Calculated properties

At the PET-OMat-S+D3(BJ) (machine-learned potential) level, CrSiTe3 (space group R-3) (+1.6% uniaxial strain along [1-100]) shows a mean atomic volume of 26 Å^3/atom.
According to GFN1-xTB (tight binding), cubic BAs (+1.5% strain applied along the [001] axis) has a theoretical minimum direct energy gap of 3.376 eV. As measured, unstrained BAs (F-43m) has a smallest direct gap of 4.12 eV (298 K, ellipsometry).
At the hybrid DFT (HSE06) level, L13 Pt3Cu shows a N(E) within ~0.2 eV of E_F of 0.557 states/eV per atom and a mean carrier speed at the Fermi energy of 6.651 10⁵ m/s.
According to DFT-PBEsol, CrB-type CaSi (remark: without LO-TO splitting) has a highest-frequency Γ mode without LO–TO splitting of 382 cm-1. Experimentally, CaSi (Cmcm) has a highest zone-centre phonon of 355.9 cm⁻¹ (film, micro-Raman at room temperature).
According to PET-OMat-S (machine-learned potential), LuCoIrGe2 (space group I-4m2) (-0.75% biaxial strain in the (001) plane) has a mean atomic volume of 16 Å^3/atom.
At the PET-MAD-S 1.6 (machine-learned potential) level, In5AlP4As2 (space group P3m1) shows a formation energy of -0.3 eV/atom.
At the DFT-PBEsol level, Hf3ZrGe4 (space group Cm) shows a N(E) within ~0.4 eV of E_F of 0.350 states/eV per atom, a max. Γ phonon freq. (computed cell) of 268.4 cm-1 and an E_mix (ref. ZrGe and HfGe, both Cmcm) of 0.138 meV per atom.
At the DFT (r2SCAN) level, Cd4Hg2S4TeSe (space group P1) (+1.5% biaxial strain in the (001) plane) shows a lowest zone-centre optic mode frequency (negative when imaginary) of 26.92 cm-1.
According to Tersoff (force field), SiGe (space group R-3m) (+1% biaxial strain parallel to (11-20)) has a lowest zone-centre optic mode frequency (negative when imaginary) of 84.35 cm-1.
At the MS-B86bl level, Ta3CrMo2 (space group P4/mmm) (same cell size and shape as Ta3WMo2) shows a N(E) within ~0.2 eV of E_F of 0.854 states/eV per atom.
At the DFT-PBEsol level, Hf4IrAu (space group P4/mmm) shows a N(E) within ~0.4 eV of E_F of 0.591 states/eV per atom.
According to DFT-PBEsol, PtAu4 (space group I4/m) (ε_biax = +1.5% in the (100) plane, all other strains zero) (remark: without LO-TO splitting) has a highest-frequency Γ mode without LO–TO splitting of 134 cm-1.
According to DFT-PBEsol, Mg4RhAg (space group P4/mmm) (at 1.5 GPa) has a lowest zone-centre optic mode frequency (negative when imaginary) of 68.45 cm-1.
At the MEAM (force field) level, VPt (space group P4/mmm) (+1.5% biaxial strain in the (100) plane) shows an E(ε) − E(0) of 11.72 meV per atom and an average in-plane stress (tensile positive) of 7.849 GPa.
According to HSE06+BSE, ScGaAl2N4 (space group P3m1) (pressure: 6 GPa) has a binding energy E_b of the lowest-energy direct exciton of 0.356 eV, an optical gap (lowest bright exciton) of 3.933 eV and a n(589 nm) with excitonic effects of 2.406.
At the DFT-PBEsol level, NbPt (space group P4/mmm) shows a c13 of 185.6 GPa, a c33 of 434.9 GPa, a c44 of 168.5 GPa, a Poisson's ratio (Voigt–Reuss–Hill average) of 0.286, a longitudinal sound velocity v_l (polycrystalline) of 5.316 km s⁻¹ and an aggregate shear-wave velocity V_S of 2.908 km s⁻¹.
At the DFT (r2SCAN) level, Ta2ZnAl (space group Amm2) (+1% biaxial strain parallel to (001)) shows a lattice parameter along the a axis of 4.153 angstrom, a unit cell dimension b of 3.010 angstrom, a lattice parameter c of 10.50 angstrom, a D_calc of 11.49 g/cm3, an average nearest-neighbor distance of 2.623 angstrom and a minimum distance from Ta to its nearest neighbors of 2.735 angstrom.
At the PET-MAD-S 1.6 (machine-learned potential) level, M'-YTaO4 (space group P2/c) shows a mean atomic volume of 12 Å^3/atom. As measured, it has a volume of 12.25 Å³/atom (diffraction).
According to MACE-MPA-0 (machine-learned potential), Zr2Si3C5 (space group I-4m2) has a mean atomic volume of 13 Å^3/atom.
According to DFT-PBEsol, CdHg4SeTe4 (space group R3m) has a mean atomic volume of 33 Å^3/atom.
According to HSE12s, L12 Ni3Si has a mean atomic volume of 10 Å^3/atom.
At the r2SCAN+D3(BJ) level, ScCuSe2 (space group P-421m) (remark: doubtful) shows a low-frequency dielectric constant of 21.
At the PET-OMAD-S (machine-learned potential) level, TiRu2IrAl2 (space group Cmmm) (remark: without LO-TO splitting) shows a highest-frequency Γ mode without LO–TO splitting of 355 cm-1.
At the BEEF-vdW level, Cs2OsO2Br4 (space group C2/m) shows a formation energy of -1.3 eV/atom.